With PET-OMat-S (machine-learned potential), we obtain for Li4SrSe2I2 (P4/mmm) a bulk modulus of 22 GPa.
Calculations on HfZrNbN3 (P3m1) with PET-OMat-S (machine-learned potential) yield a bulk modulus of 255 GPa.
Calculations on TaMo₃C₄ (No. 65) with PET-OMAD-S (machine-learned potential) yield a bulk modulus of 324 GPa.
With SevenNet-0 (machine-learned potential), we obtain for K₂TaNbS₆ (No. 123) a bulk modulus of 67 GPa.
Calculations on hcp Ir (No. 194) with PBEsol yield a bulk modulus of 388 GPa. As measured, Ir (fcc, Fm-3m) has a bulk modulus of 355 GPa.
With SevenNet-0 (machine-learned potential), we obtain for LaNbInC (No. 186) a bulk modulus of 79 GPa.
With MACE-MPA-0 (machine-learned potential), we obtain for TlInP2 (R3m) a bulk modulus of 64 GPa.
With PET-OMAD-S (machine-learned potential), we obtain for LaMg3Si2 (P6/mmm) a bulk modulus of 55 GPa.
With PBEsol, we obtain for SnCdSeTe (No. 25) a bulk modulus of 37 GPa.
With PET-MAD-S 1.6 (machine-learned potential), we obtain for Pt₃Ag (No. 221) (lattice fixed to that of Pt₃Zn) a bulk modulus of 252 GPa.
Calculations on CuInSe₂ (No. 160) with PET-OMat-S (machine-learned potential) yield a bulk modulus of 50 GPa. Experiment gives CuInSe2 (I-42d) a bulk modulus of 72 GPa (X-ray diffraction in a diamond anvil cell).
With optB88-vdW, we obtain for GaSb a bulk modulus of 43 GPa. When it is measured, the bulk modulus is 56.5 GPa.
With PBE+D3(BJ), we obtain for CaCdI₄ (No. 12) a bulk modulus of 16 GPa.
With PBEsol, we obtain for ZrCu (Pm-3m) a bulk modulus of 129 GPa. Experiment gives ZrCu (amorphous) a bulk modulus of 101.2 GPa (metallic glass).
With r2SCAN, we obtain for rock-salt InN (Fm-3m) a bulk modulus of 186 GPa. In experiments on it, the bulk modulus is 170 GPa.
With SevenNet-l3i5 (machine-learned potential), we obtain for rock-salt ZrN (Fm-3m) a bulk modulus of 240 GPa. Experimentally, ZrN (Fm-3m) has a bulk modulus of 216 GPa (single crystal, from measured single-crystal elastic constants).
Calculations on W₄Pt₃ (No. 107) with PET-OMat-S (machine-learned potential) yield a bulk modulus of 267 GPa.
With PET-OMat-S (machine-learned potential), we obtain for Fe₂CoNi (No. 119) a bulk modulus of 163 GPa.
Calculations on Sn₂Pb₃Si₃ (No. 160) with PET-OMAD-S (machine-learned potential) yield a bulk modulus of 44 GPa.
Calculations on Cu₂Mn₂AsSb (No. 99) with PET-OMat-S (machine-learned potential) yield a bulk modulus of 65 GPa.
Calculations on AuCoIn (No. 194) with SevenNet-l3i5 (machine-learned potential) yield a bulk modulus of 129 GPa.
With PET-OMat-S (machine-learned potential), we obtain for LiPd₂Mg (No. 225) a bulk modulus of 84 GPa.
Calculations on WMo3S8 (Pmm2) with PBE+D3(BJ) yield a bulk modulus of 63 GPa.
Calculations on Ti₃InN₄ (No. 221) with PET-MAD-S 1.6 (machine-learned potential) yield a bulk modulus of 258 GPa.